Computed values

tetragonal Al3ZnPd4 (P4/mmm, No. 123) by DFT-r2SCAN -> volume 14 Å³ per atom
hexagonal ZrLi3B4H (P-6m2, No. 187) by DFT-r2SCAN -> volume 11 Å³ per atom
trigonal K2Ga2O7B2 (P321, No. 150) by r²SCAN+rVV10 -> volume 14 Å³ per atom [experiment: volume 14.15 Å³/atom (diffraction)]
LiLaI2 (P-3m1) by r²SCAN+rVV10 -> volume 29 Å³ per atom
KIBr2Cl2 (I-42m) by r²SCAN+rVV10 -> volume 33 Å³ per atom
tetragonal Zn2Ni2Ca (I4/mmm, No. 139) by DFT-r2SCAN -> volume 16 Å³ per atom
orthorhombic NbTa (Cmmm, No. 65) by DFT-r2SCAN -> volume 18 Å³ per atom
orthorhombic BiBrF2 (Pmmn, No. 59) by vdW-DF-cx -> volume 21 Å³ per atom
trigonal Ti2BiKO6 (P3, No. 143) by DFT-HSE06 -> volume 16 Å³ per atom
monoclinic BiO(HCO2) (P21/m, No. 11) by DFT-r2SCAN -> volume 12 Å³ per atom
trigonal Pb2NbHf3C2 (P3m1, No. 156) by DFT-r2SCAN -> volume 18 Å³ per atom
hexagonal SrBa3O4 (P63/mmc, No. 194) by DFT-r2SCAN -> volume 24 Å³ per atom